Compound; Symmetry; Case; Functional; Remark; Result; experimental value
CsKBa2Sb2; P-6m2; 2 + 2 superlattice; HSEsol; -; "harmonic mean of the directional hole effective masses 0.176 m_0; VRH shear modulus G 15.89 GPa; VRH-averaged elastic modulus E 39.25 GPa; Hill-averaged Poisson ratio 0.235; polycrystalline longitudinal sound velocity 3.063 km s⁻¹; polycrystalline transverse sound velocity 1.803 km s⁻¹"; -
Mg2SiGeO6; C2/m; 1 + 1 superlattice; DFT-PBEsol; doubtful; harmonic mean of the directional hole effective masses 2.017 m_0; -
MoWO6; P3; 1 + 1 superlattice; DFT-PBEsol; -; "harmonic mean of the directional hole effective masses 5.142 m_0; largest normal-mode wavenumber at the simulation cell's Brillouin-zone center 979.4 1/cm"; -
ScInN2; P-4m2; 1/1 SL; DFT (LDA); -; "harmonic mean of the directional hole effective masses 1.070 m_0; VRH shear modulus G 44.96 GPa; VRH-averaged elastic modulus E 122.7 GPa; Hill-averaged Poisson ratio 0.365; polycrystalline longitudinal sound velocity 6.239 km s⁻¹; polycrystalline transverse sound velocity 2.878 km s⁻¹"; -
RbBrF; I4/mmm; -; DFT-r2SCAN; -; harmonic mean of the directional hole effective masses 2.160 m_0; -
InGaP2; P-421m; 2 + 2 superlattice; SCAN+rVV10; -; harmonic mean of the directional hole effective masses 0.267 m_0; -
hafnium zirconate; Pm; 1/1 SL; DFT-r2SCAN; doubtful; harmonic mean of the directional hole effective masses 2.925 m_0; -
GeSeS; P21/c; 2 + 2 superlattice; r2SCAN+D3(BJ); -; harmonic mean of the directional hole effective masses 0.546 m_0; -
WMnO4; Cmcm; -; DFT-PBEsol; not the ground state; "harmonic mean of the directional hole effective masses 3.001 m_0; maximum local spin moment 4.156 Bohr magnetons"; WMnO4 (P2/c): ordered moment = 4.6 μB (for Mn, at a low temperature, by neutron powder diffraction, on a polycrystal)
RbKO2; Aem2; 1/1 SL; DFT-r2SCAN; doubtful; harmonic mean of the directional hole effective masses 6.793 m_0; -
Mg2GeSiN4; I-4; -; DFT-r2SCAN; doubtful; harmonic mean of the directional hole effective masses 1.403 m_0; -
SnPbO2; Pmn21; 2 + 2 superlattice; rev-vdW-DF2; -; harmonic mean of the directional hole effective masses 1.455 m_0; -
cubic zinc monosulfide; -; -; PBEsol+D3(BJ); -; harmonic mean of the directional hole effective masses 0.358 m_0; hole mass = 0.59 m_e (zincblende, 300 K)
MgCdZn2Se4; Pmm2; -; OFR2; -; harmonic mean of the directional hole effective masses 0.341 m_0; -
LiBaCaCuO4; Pmmm; 1 + 1 superlattice; BEEF-vdW; -; harmonic mean of the directional hole effective masses 1.065 m_0; -
NaSrSb; F-43m; -; TASK; doubtful; harmonic mean of the directional hole effective masses 3.461 m_0; -